First-principles data

Within DFT-r2SCAN, Ga$_2$InAs$_3$ (Imm2) (+1% (010) biaxial strain) is found to have an E(ε) − E(0) of 2.144 meV/atom and a mean biaxial stress (tension positive) of 1.384 GPa. Within DFT-PBE, WNb (Cmmm) (at p = 9 GPa) is found to have a V/N of 16 A^3/atom. WPbS$_4$ (I4$_1$/a) was studied in PET-OMAD-S (machine-learned potential), where its V/N equals 25 A^3/atom. GeSi7C8 (P3m1) was studied in DFT-r2SCAN, where its reciprocal of the direction-averaged inverse hole effective mass equals 0.592 mₑ. Within PBE+D3(BJ), SnZrS$_3$Se (P3m1) (at p = 6 GPa) is found to have a volumetric strain of -10.96 %. ordered Sn$_{0.5}$Ge$_{0.25}$Si$_{0.25}$ (R3m) was studied in DFT-r2SCAN, where its V/N equals 28 A^3/atom. cubic PbCsF$_3$ was studied in DFT-r2SCAN, where its V/N equals 22 A^3/atom. In the lab, it shows a volume of 21.77 Å³/atom (diffraction). wurtzstannite SnZnCu$_2$S$_4$ was studied in MACE-MPA-0 (machine-learned potential), where its formation energy equals -0.5 eV per atom. Experimentally, SnZnCu2S4 (I-4) has a formation enthalpy of -468 kJ/mol (at 298 K, by reaction calorimetry from simple sulphides). alpha-LiFeO2-type InLiO$_2$ ((001) biaxial strain, ε$_∥$ = +3.6%, ε$_⊥$ = 0) was studied in DFT-PBEsol, where its avg. NN distance r$_{NN}$ equals 2.181 Å, its minimum distance from Li to its nearest neighbors equals 2.253 Å and its maximum distance from Li to its first-shell neighbors equals 2.478 Å. WSi$_2$ (P6/mmm) was studied in DFT-PBE (remark: doubtful), where its electronic density of states near the Fermi level (within about 0.2 eV) equals 0.419 states/eV per atom. ordered Ge$_{1.5}$Si$_{1.5}$N$_4$ (Pm) (+0.8% (010) biaxial strain) was studied in DFT (LDA), where its reciprocal of the direction-averaged inverse hole effective mass equals 1.153 mₑ. Hf$_3$GeO$_8$ (P4/mmm) was studied in rev-vdW-DF2, where its computed band-gap energy equals 0.0 eV. Al$_2$InPAs$_2$ (I-4m2) was studied in DFT-PBEsol (remark: without LO-TO splitting), where its highest optical phonon frequency at Γ equals 397 cm-1. Within DFT-PBEsol, Al$_5$Co$_2$Ru$_3$ (P2/m) (under uniaxial strain of +1.5% in the [100] direction) is found to have a computed band-gap energy of 0.0 eV. Within optB88-vdW, Ta2W3Ge2Si8 (Fmm2) (+1% biaxial strain in the (001) plane) is found to have a computed band-gap energy of 0.0 eV. Within revPBE, NaCl-type CdTe ((001) biaxial strain, ε$_∥$ = -4.5%, ε$_⊥$ = 0) is found to have an electronic density of states near the Fermi level (within about 0.2 eV) of 0.373 states/eV per atom and an average Fermi velocity of 6.066 10⁵ m/s.